Formula	Space group	Functional	Remark	Bulk modulus [GPa]	measured
tetragonal Ba2InTaO6	No. 123	PET-OMat-S (machine-learned potential)	-	133	-
tetragonal ScAlN2	No. 123	PET-OMat-S (machine-learned potential)	-	209	-
TaNbN2	P-6m2	PET-MAD-S 1.6 (machine-learned potential)	-	256	-
CdMgSSe	P3m1	MACE-MPA-0 (machine-learned potential)	-	46	-
monoclinic ZnN4H8Br2	No. 12	PET-MAD-S 1.6 (machine-learned potential)	-	24	-
trigonal Cu6S3SeTe2	No. 156	PET-OMat-S (machine-learned potential)	-	70	-
monoclinic Sr2ZrRuO6	No. 12	SevenNet-0 (machine-learned potential)	-	154	-
monoclinic Ag9In2Ga	No. 10	MACE-MPA-0 (machine-learned potential)	doubtful	72	-
B2 IrAl	-	DFT-LDA	-	263	-
ZnSnO3	C2/m	rigid-ion Morse (force field)	-	150	-
InS	Fm-3m	PBE+D3(BJ)	-	64	-
trigonal InAlP2	No. 156	GGA-PBEsol	-	76	-
cubic LiAg2	No. 227	GGA-PBE	-	54	-
β-SnTe	-	WC	-	48	bulk modulus 37.8 GPa (isotropic average of measured elastic constants)
Heusler MnNi2Sb	Fm-3m	r²SCAN	-	149	-
orthorhombic Ag5CuGe2	No. 25	MACE-MPA-0 (machine-learned potential)	-	78	-